Computed values

β-SbO2, -1.5% uniaxial strain along [100]; HSE06@PBE; computed min. direct gap 3.407 eV [expt.: unstrained SbO2 (Pna21): band gap 3.26 eV (powder, UV-vis absorption at room temperature)]
cinnabar-type HgSe; HSEsol; computed min. direct gap 1.232 eV [expt.: HgSe (F-43m): band gap 0.0 eV (zero-gap material)]
Ge3Hf3N8 [Pm, #6]; HSE03; computed min. direct gap 2.640 eV
La2ScAlO6 [R-3], +1.6% biaxial strain in the (0001) plane; DFT-LDA; computed min. direct gap 4.206 eV
BaTiSi3O9 [P-6c2]; HSEsol; computed min. direct gap 4.789 eV
Co3O4 [Fd-3m], -1.5% biaxial strain in the (001) plane; DFT (PBE); computed min. direct gap 0.278 eV
GaAs; HSEsol; computed min. direct gap 0.903 eV [expt.: band gap 1.42 eV (298 K, direct)]
Mg2SiO4 [Fd-3m, #227], +2% uniaxial strain along [001]; HSE06@PBE; computed min. direct gap 6.794 eV [expt.: unstrained Mg2SiO4 (forsterite, olivine, Pnma): band gap 8.8 eV (approximate)]